First-principles data

Cd2 Cu4 S1 Sn2 Te7 (space group Cm, #8) by DFT (PBEsol) => enthalpy of formation -0.19 eV per atom
O2 Ti1, slab model of the (001) surface, thickness ≈ 9 Å, Se substituted for the outermost O by DFT (PBE) => E_vac − E_VBM 6.64 eV
Ge1 Si1 Sn1 (space group C2/m, #12), (100) surface, 18.7 Å thick hydrogen-passivated film by DFT (PBE) => electron affinity 3.95 eV
ordered Mg0.25Zn0.75S (space group Pmn21, #31), (100) surface, 9.6 Å thick film by PBE+D3(BJ) => electron affinity 2.87 eV
C1 Si1 (space group P3m1, #156), P_Si defect (site 4 of 5), 20% P doping by DFT (PBE) => a-axis lattice constant 3.098 Å, c lattice constant 12.46 Å, average distance from the dopant site to its 4 nearest neighbors 1.854 Å, volume change per atom -1.398 %
Nb1 O8 Sc2 Ta1 (space group Immm, #71), (001) surface, 10.3 Å thick film by DFT (PBEsol) => ⟨dNN⟩ 1.969 Å, film thickness (nucleus to nucleus) 9.377 Å, smallest interatomic separation 1.851 Å
Ge3 O8 Ti1 (space group Imm2, #44) by DFT-LDA (remark: doubtful: the cell and its end members may not have kept one structure) => ΔE_mix vs. I4/mmm TiO2 and I4/mmm GeO2 -2.986 meV/atom
Al1 In2 O6 Sc1 (space group R3, #146), Pb_Sc defect, site fraction 1/4 by DFT (PBEsol) (remark: doubtful) => total spin moment ms of the cell 0.926 μ_B
HfTiO4 (space group C2/m) by DFT (PBEsol) => a-axis lattice constant 10.80 Å, lattice constant b 3.918 Å, c lattice constant 7.693 Å, crystallographic density Dx 6.327 g/cm3, ⟨dNN⟩ 1.945 Å, lattice parameter β (conventional cell) 110.6 °; vs lab value: HfTiO4 (Pbcn): density = 7.21 g/cm³
ordered Sc0.6In0.4N (space group C2/m, #12), Ca_Sc defect (site 1 of 2), site fraction 1/9 by DFT (PBEsol) => substitution energy 2.94 eV
In6Al2Sb5As3 (space group C2) by DFT (PBE) => crystallographic density Dx 5.089 g/cm3, ⟨dNN⟩ 2.658 Å, a-axis lattice constant 9.011 Å, lattice constant b 12.71 Å, c lattice constant 8.983 Å, lattice parameter β (conventional cell) 90.05 °
LaYLuScO6 (space group R3) by r2SCAN meta-GGA => average volume per atom 15.9 Å³/atom
rocksalt KCl (space group Fm-3m, #225), (001) surface, 9.4 Å thick film by DFT (PBE) => E_vac − E_VBM 6.15 eV; vs lab value: KCl (Fm-3m): ionisation energy = 8.72 eV (photoelectric threshold)
Sn, slab model of the (100) surface, thickness ≈ 9 Å, Ge substituted for the outermost Sn by DFT (PBE) => D(E) averaged from about 0.2 eV below to about 0.2 eV above EF 0.540 states/eV per atom
Ca1 Cd1 Pt2 Sr1 (space group Imm2, #44), (010) surface, 11.7 Å thick film by DFT (PBE) => D(E) averaged from about 0.2 eV below to about 0.2 eV above EF 0.417 states/eV per atom
AgAl3 (space group C2/m), (001) surface, 9.6 Å film by EAM (force field) => surface energy γ 1.03 J/m^2
2H-GaS by optB88-vdW => calculated min. direct gap 1.568 eV; vs lab value: smallest direct gap = 2.92 eV (modulated reflectance at room temperature)
Mn1 Te3 Zn2 (space group Cm, #8), Bi_Te defect (next to 2 Mn and 2 Zn), site fraction 1/18 by DFT (PBE) => total spin moment ms of the cell 1 μ_B, maximum site-projected spin moment 4.156 μ_B
TaV2N3 (space group P-6m2), O substituting for N (next to 6 V), 8.33% O by DFT (PBEsol) => D(E) averaged from about 0.4 eV below to about 0.4 eV above EF 0.155 states/eV per atom
Mg1 O6 Zn5 (space group P3m1, #156), v_O^{×} defect (site 1 of 6), 36-atom supercell by DFT (PBEsol) => calculated widest band gap in the vicinity of the Fermi level 1.119 eV, calculated HOMO-LUMO energy gap ΔEHL 1.119 eV
Ag1 In1 Li2 (space group F-43m, #216), In_Ag^{×} defect, 32-atom cell, chemical potentials of the pure elements by DFT (PBEsol) => formation energy E_f -0.06 eV
N5 Nb1 Ti2 Zr2 (space group Immm, #71), (010) surface, 6.6 Å thick film by DFT (PBE) (remark: doubtful: it includes the strain energy of another functional's geometry) => surface energy γ 1.19 J/m^2
rutile GeO2 (space group P42/mnm, #136), v_Ge^{×} defect, supercell of 24 atoms, under germanium-rich conditions by DFT (PBEsol) => formation energy E_f 11.63 eV
Ca2 F6 Sr1 (space group Immm, #71) by HSE06@PBE => calculated min. direct gap 9.150 eV
Hf1 O8 Si2 Zr1 (space group I-4m2, #119), Fe_Si defect (site 2 of 2), 25% Fe doping by LAK => total spin moment ms of the cell 4 μ_B, maximum site-projected spin moment 3.365 μ_B
AuAg9In2 (space group P4/mmm), neutral Au interstitial, 24-atom cell by revPBE+D3(BJ) => D(E) averaged from about 0.4 eV below to about 0.4 eV above EF 0.268 states/eV per atom
ordered Hf0.25Ti0.75O2 (space group Cm, #8), Nb_Ti defect (site 1 of 3), site fraction 1/9 by DFT (PBEsol) => a-axis lattice constant 10.54 Å, lattice constant b 3.854 Å, c lattice constant 7.674 Å, average distance from the dopant site to its 6 nearest neighbors 1.990 Å, volume change per atom 1.003 %
Co1 F4 Li1 (space group P21/c, #14), (010) surface, 9.6 Å thick film by DFT (PBE) (remark: not the ground state) => surface energy γ 0.31 J/m^2
Al1 Nb1 O4 (space group Cmmm, #65) by MACE-MPA-0 (machine-learned potential) => enthalpy of formation -2.86 eV per atom
Ge2 Si3 Sn1 (space group P3m1, #156), H_i^{×} defect, 24-atom supercell by DFT (PBEsol) => maximum host-atom displacement 0.464 Å
ordered W0.5Mo0.5Te2 (space group Cm, #8) by HSE06@PBE => calculated band gap 1.23 eV
B2 YRh (space group Pm-3m) by r2SCAN meta-GGA (remark: doubtful: the k-mesh, or the interpolation on it, may be too coarse) => D(E) averaged from about 0.4 eV below to about 0.4 eV above EF 0.480 states/eV per atom